Rh2Ir (space group I4_1/amd, No. 141) / r2SCAN / density 15.88 g/cm3 / formation energy ΔEcp relative to the most competing phases 11 meV/atom / cohesive energy per atom 6.02 eV/atom / electronic DOS g(EF) 1.06 per eV per atom
Zn2NiTi3O9 (space group P-3, No. 147), (0001) surface plane / r2SCAN / surface formation energy 0.73 J m⁻²
BaMg4SnBi2 (space group R-3m, No. 166), temperature: 300 / Boltzmann equation in r2SCAN / average lattice thermal conductivity at 300 K from the Boltzmann transport equation with r2SCAN 4.74 W/(m K) / lattice thermal conductivity along the least conductive direction at 300 K (BTE, r2SCAN) 3.80 W/(m K) / κph anisotropy ratio (max/min, 300 K, r2SCAN-BTE) 1.37 / mean relative phonon linewidth at 300 K (BTE, r2SCAN) 0.99 % / fractional contribution of intermode tunnelling to κph at T = 300 K from the phonon Boltzmann equation in r2SCAN 2.04 %
Gd3AsO3 (space group C2/m), temperature: 300 / Boltzmann equation in r2SCAN (remark: without scattering by spins) / orientationally averaged κ_lat at 300 K from r2SCAN 2.7 W/(m K) / lattice thermal conductivity along the least conductive direction at 300 K (BTE, r2SCAN) 1.89 W/(m K) / κph anisotropy ratio (max/min, 300 K, r2SCAN-BTE) 2.15
Ni3InGeSi (space group P-6m2) / r2SCAN / E_form -0.33 eV/atom
Ga11Ti2V11O48 (space group P1, No. 1) / r2SCAN / calculated band gap Eg 2.19 eV
Hf2InC MAX phase (space group P6_3/mmc, No. 194) / r2SCAN / B0 139 GPa
cubic BaZrO3 (space group Pm-3m, No. 221), wavelength: 193, thickness: 2000, diameter: 80, bias: 5, gap: HSE06, bands: semilocal / a photodiode's simulation (drift-diffusion, with HSE06's gap and AMSET on r2SCAN's bands) / photodiode 3 dB bandwidth 2.13 GHz / QE at 193 nm 100 % / bandwidth-efficiency product (BEP) 2.13 GHz / saturation current density J_sat 934.6 A/cm²
NaAlCr4O8 (space group F-43m, No. 216) / r2SCAN+U / maximum magnetic moment on an individual atom 2.40 μB / magnetic polarization J 0.00 T / lowest energy among non-FM spin configurations, referenced to FM -33 meV per magnetic atom
K2CuVSe2S2 (space group C2/c, No. 15) / r2SCAN / density 3.27 g/cm3 / formation energy ΔEcp relative to the most competing phases 2 meV/atom / cohesive energy per atom 3.78 eV/atom
(SF3)(BF4) (space group P-4, No. 81) / HSE06+D3 / V/N 15.7 Å³ per atom; vs experimental value: (SF3)(BF4) (Pnma): volume = 13.77 Å³/atom (diffraction)
AgCu2TaTeSe3 (space group Cm, No. 8) / r2SCAN / magnetic moment 0.00 Bohr magnetons per atom
Si11As6H6F4 (space group P3, No. 143) / r2SCAN, of the electrons alone, at long wavelengths / birefringence 0.343 / refractive index n 2.416
GaAl3N4 (space group R3m, No. 160), temperature: 300, grain: 20 / Boltzmann equation in the hybrid HSE06 / direction-averaged lattice thermal conductivity κ_lat at 300 K from the HSE06 phonon BTE 130.04 W/(m K) / HSE06-BTE phonon thermal conductivity at 300 K, minimised over all directions 64.66 W/(m K) / κL,max/κL,min at 300 K (HSE06, BTE) 2.52 / mean relative phonon linewidth at 300 K (BTE, HSE06) 0.20 % / κl,avg (HSE06, T = 300 K, grain size 20 nm) 21.6 W/(m K)
NaLi3Be2F8 (space group Pmma) / HSE06 / calculated band gap Eg 10.06 eV
calcite-type GaBO3 (space group R-3c) / the Bethe-Salpeter equation for an X-ray absorption spectrum (on r2SCAN's bands) / O K-edge XANES first-peak cross section (BSE) 2.20 Mb
C2H2B3N3 (space group R3m, No. 160) / r2SCAN+rVV10 / density 2.13 g/cm3 / formation energy ΔEcp relative to the most competing phases 17 meV/atom / cohesive energy per atom 6.23 eV/atom
RbPbAu3Si2Te6 (space group P312, No. 149) / r2SCAN+rVV10 / elastic shear modulus 8 GPa / tensile modulus 22 GPa
Cs3NiO3 (space group P-1, No. 2), temperature: 300 / r2SCAN+U (remark: without scattering by spins) / r2SCAN+U Boltzmann-transport lattice thermal conductivity κl along the highest-κ direction at 300 K 0.77 W/(m K) / average κL at 300 K without isotope scattering (r2SCAN+U, phonon BTE) 0.66 W/(m K) / κL along a at 300 K (BTE, r2SCAN+U) 0.62 W/(m K) / b-axis κL at 300 K from the phonon BTE with r2SCAN+U 0.76 W/(m K) / r²SCAN+U Boltzmann transport lattice thermal conductivity κ_lat along [001] at 300 K 0.66 W/(m K)
LiVO3 (space group R3c, No. 161), (11-23) surface plane / PBEsol (remark: may be polar) / surface formation energy 0.70 J m⁻²
PtTe (space group P6_3mc, No. 186), spin-orbit: if heavy / the Boltzmann equation for a metal (r2SCAN, scaled by Ziman's formula, with PBEsol's spin-orbit correction) / ρph(77 K) from Ziman's formula (r2SCAN, with any SOC correction) 5.94 uOhm cm
BaSr3In5Ga3Ge15 (space group R3, No. 146), (01-12) surface plane / r2SCAN (remark: perhaps lowered by a distortion) / surface formation energy 0.72 J m⁻²
ThRu4As10P2 (space group C2/m, No. 12), temperature: 300 / Boltzmann equation in the hybrid HSE06 / mean relative phonon linewidth at 300 K (BTE, HSE06) 0.65 % / relative coherence contribution to the lattice thermal conductivity at 300 K (BTE, HSE06) 3.80 %
Sc2GaS4 (space group C2/m) / a learned potential, Reuss's bound at 300 K, on a structure that the potential relaxed and DFT didn't / bulk modulus in the Reuss approximation at 300 K computed with a machine-learned force field 40.0 GPa